{"compound": "rhombohedral GeP2Si", "space_group": "R3m", "method": "HSE", "computed band gap [eV]": 1.16}
{"compound": "monoclinic Br3CsSn", "space_group": "C2/m", "method": "HSE", "computed least direct gap [eV]": 2.16}
{"compound": "orthorhombic Cu2Ti", "space_group": "Cmcm", "method": "r²SCAN", "net magnetic moment [μB/atom]": 0.00}
{"compound": "orthorhombic CoCu2O3", "space_group": "Pmmn", "method": "r2SCAN+U+rVV10", "formation energy [eV/atom]": -0.93}
{"compound": "tetragonal F9Fr5Pb2", "space_group": "I4/mmm", "method": "HSE", "computed least direct gap [eV]": 4.55}
{"compound": "Li7CuF9", "space_group": "Cm", "method": "r²SCAN", "formation energy [eV/atom]": -2.87}
{"compound": "tetragonal CsLiTe2", "space_group": "I4/mcm", "method": "r²SCAN", "volume [Å³/atom]": 40.0}
{"compound": "cubic LiSbZn", "method": "GGA-PBE", "volume [Å³/atom]": 21.9}
{"compound": "trigonal Hg2N3Ti4", "space_group": "P-3m1", "method": "r²SCAN", "net magnetic moment [μB/atom]": 0.00}
{"compound": "monoclinic Ca2Rb5Se12Y5", "space_group": "Pm", "method": "r2SCAN+rVV10", "volume [Å³/atom]": 29.6}
{"compound": "trigonal CN2Nb3", "space_group": "P-3m1", "method": "GGA-PBE", "net magnetic moment [μB/atom]": 0.00}
{"compound": "cubic CaSe4Y2", "space_group": "Fd-3m", "method": "GGA-PBE", "density [g/cm³]": 4.08, "energy above competing phases [meV/atom]": 48, "cohesive energy [eV/atom]": 4.87, "measured": "CaSe4Y2 (Yb3Se4 type): density 4.47 g/cm³ (X-ray)"}
{"compound": "MnCrSe2", "space_group": "Pnnm", "method": "r²SCAN", "remark": "the magnetic order is undecided", "largest atomic moment [μB]": 4.36, "magnetisation [T]": 0.15, "size of the spin polarisation at Fermi level [%]": 100, "lead of parallel spins over the best other order [meV per magnetic atom]": -83}
{"compound": "Heusler Pd2MnSb", "space_group": "Fm-3m", "method": "r²SCAN", "net magnetic moment [μB/atom]": 1.11, "measured": "saturation moment per atom 1.1 μB (powder)"}
{"compound": "MgSnF6", "space_group": "R-3", "method": "a learned potential, Reuss's bound at 300 K, on a structure that the potential relaxed and DFT didn't", "Reuss bulk modulus at 300 K by a learned potential [GPa]": 14.1}
{"compound": "Na2Fe3O6", "space_group": "C2/m", "method": "r2SCAN+U+rVV10", "net magnetic moment [μB/atom]": 0.36}
{"compound": "KNaLu2O4", "space_group": "R-3m", "method": "r2SCANh", "computed band gap [eV]": 5.31}
{"compound": "rhombohedral CrFe3O6", "space_group": "R3", "method": "r2SCAN+U", "largest atomic moment [μB]": 3.92, "magnetisation [T]": 0.00, "lead of parallel spins over the best other order [meV per magnetic atom]": -197}
{"compound": "triclinic Na2Zn(SeO4)2·2H2O", "space_group": "P-1", "method": "r²SCAN", "electronic permittivity by r2SCAN": 2.74}
{"compound": "tetragonal AlO4Ta", "space_group": "I41/amd", "method": "GGA-PBE", "density [g/cm³]": 6.94, "energy above competing phases [meV/atom]": 112, "cohesive energy [eV/atom]": 6.82, "measured": "AlO4Ta (alumotantite, Pbcn): density 7.47 g/cm³"}
{"compound": "rhombohedral AsBa2Br", "space_group": "R-3m", "method": "GGA-PBE", "computed least direct gap [eV]": 1.26}
{"compound": "tetragonal Ag2GeSe4Zn", "space_group": "I-4", "method": "DD-RSH-CAM with spin-orbit coupling", "computed excess of the least direct gap over the band gap by DD-RSH-CAM [eV]": 0.00}
{"compound": "rhombohedral F10Pb3Sr2", "space_group": "R-3m", "method": "r2SCAN+rVV10", "formation energy [eV/atom]": -3.26}
{"compound": "triclinic CdCoO3", "space_group": "P-1", "method": "r2SCAN+U", "formation energy [eV/atom]": -1.06}
{"compound": "monoclinic BiF7Sr", "space_group": "P21", "method": "r²SCAN", "density [g/cm³]": 4.60, "energy above competing phases [meV/atom]": -49, "cohesive energy [eV/atom]": 3.89}
{"compound": "TiCrH4", "space_group": "P4/mmm", "system": "double counting: fixed, kelvin: 600", "method": "PBEsol+DMFT at 600 K with a fixed double counting, paramagnetic", "paramagnet's gap by DMFT [eV]": 0.0, "mass enhancement by DMFT": 3.0, "electronic heat capacity coefficient γ by DMFT, per formula unit [mJ/(mol K²)]": 29.9, "lasting local moment by DMFT [μB]": 1.7, "instantaneous local moment by DMFT [μB]": 2.60}
{"compound": "tetragonal CrCsO2", "space_group": "I-4", "method": "HSE", "computed least direct gap [eV]": 0.91}
{"compound": "Ba2Cu3O4Br2", "space_group": "I4/mmm", "system": "compare: mixture", "method": "GGA-PBE", "volume in PBE [Å³ per atom]": 21.41, "formation energy in PBE [eV per atom]": -1.442, "largest moment on an atom in PBE [μB]": 0.40, "measured": "volume 20.31 Å³/atom (diffraction)"}
{"compound": "tetragonal AsPrTeTh", "space_group": "P4/mmm", "method": "r2SCAN+rVV10", "bulk modulus [GPa]": 84}
{"compound": "3R-AgNiO2", "space_group": "R-3m", "method": "GGA-PBE", "shear modulus [GPa]": 34, "Young's modulus [GPa]": 94}
{"compound": "CsRaLuCl6", "space_group": "Pc", "method": "GGA-PBE", "density [g/cm³]": 3.88, "cohesive energy [eV/atom]": 3.99}
{"compound": "hexagonal GaNi2", "space_group": "P63/mmc", "method": "r²SCAN", "density [g/cm³]": 9.05, "energy above competing phases [meV/atom]": 31, "cohesive energy [eV/atom]": 4.35, "states at Fermi level [per eV per atom]": 0.39}